First-principles data

Task: estimate the HSE06@PBE result for WMoS3Se (space group Cm) (+3% biaxial strain in the (100) plane).
Answer: calculated bandgap 0.72 eV

Q: What does PBE give for half-Heusler TiPtGe (space group F-43m)?
A: The Poisson's ratio (Voigt–Reuss–Hill average) is 0.328, the polycrystalline longitudinal sound velocity is 4.872 km s⁻¹, the polycrystalline transverse sound velocity is 2.465 km s⁻¹ and the Debye temperature from elastic constants is 314.4 K.

Task: estimate the SevenNet-0 (machine-learned potential) result for Pb2ZrNbO6 (space group Fm-3m).
Answer: wavenumber of the lowest-lying optical phonon at the Brillouin zone centre (negative if imaginary) -101.4 cm-1

Task: estimate the PBEsol result for FeB-type TiSi (space group Pnma) (+1% uniaxial strain along [010]) (remark: without LO-TO splitting).
Answer: ω_max(Γ) 457 cm-1

Task: estimate the AM05 result for InAl2As3 (space group P3m1) (-2% biaxial strain in the (0001) plane).
Answer: calculated lowest direct band-gap energy E_dir 0.782 eV

Experimentally, unstrained GaAsO4 (P3121) has a volume of 13.63 Å³/atom (293 K, diffraction).
Q: What does SevenNet-0 (machine-learned potential) give for α-quartz-type GaAsO4 (space group P3121) (-1.6% uniaxial strain along [11-20])?
A: The mean atomic volume is 14.5 Å³ per atom.

Task: estimate the MACE-MPA-0 (machine-learned potential) result for Mg2CdZn3O6 (space group P3m1, no. 156) (+1% biaxial strain in the (11-20) plane).
Answer: elastic strain energy 1.815 meV per atom and mean biaxial stress (tension positive) 2.723 GPa

Q: What does r2SCAN give for GeZr3O8 (space group C222, no. 21)?
A: The CBM effective mass is 1.97 mₑ.

Task: estimate the PBEsol result for Ba2CaTi3O9 (space group Cmm2, no. 35) (on the lattice of Ba2SrTi3O9).
Answer: calculated lowest direct band-gap energy E_dir 2.108 eV

Task: estimate the PBEsol result for NbGa2 (space group I4/mmm, no. 139) (at 9 GPa).
Answer: mean atomic volume 15.1 Å³ per atom

Task: estimate the PET-OMat-S (machine-learned potential) result for NaAuCl2 (space group P4/mmm, no. 123).
Answer: GH 4.73 GPa, Hill Young's modulus EH 13.60 GPa, single-crystal elastic constant C11 42.10 GPa, single-crystal elastic constant C12 27.32 GPa, single-crystal elastic constant C13 34.08 GPa and single-crystal elastic constant C33 56.02 GPa

Experimentally, unstrained Nb2CAs (MAX phase, P63/mmc) has a band gap of 0 eV (a metal, no gap).
Q: What does r2SCAN give for Nb2CAs MAX phase (space group P63/mmc) (+2.4% biaxial strain in the (0001) plane)?
A: The calculated bandgap is 0.00 eV.

Q: What does PBE give for Ba4PdO6 (space group R-3c, no. 167)?
A: The calculated lowest direct band-gap energy E_dir is 1.253 eV.

Task: estimate the PBEsol result for RuRhCo2 (space group P3m1, no. 156).
Answer: bare c-axis plasma frequency ωp,c 5.681 eV, directionally averaged resistivity–mean free path product 5.712 10⁻¹⁶ Ω m², resistivity–mean free path product in the basal plane 5.483 10⁻¹⁶ Ω m² and product of resistivity and electron mean free path along the c direction 6.232 10⁻¹⁶ Ω m²

Task: estimate the LDA result for ordered Sr0.5Ca1.5ZnN2 (space group Amm2, no. 38) (remark: doubtful).
Answer: CBM effective mass 0.33 mₑ

Q: What does Stillinger-Weber (force field) give for ordered Cd0.2Hg0.8S (space group R3m, no. 160)?
A: The wavenumber of the lowest-lying optical phonon at the Brillouin zone centre (negative if imaginary) is 33.75 cm-1.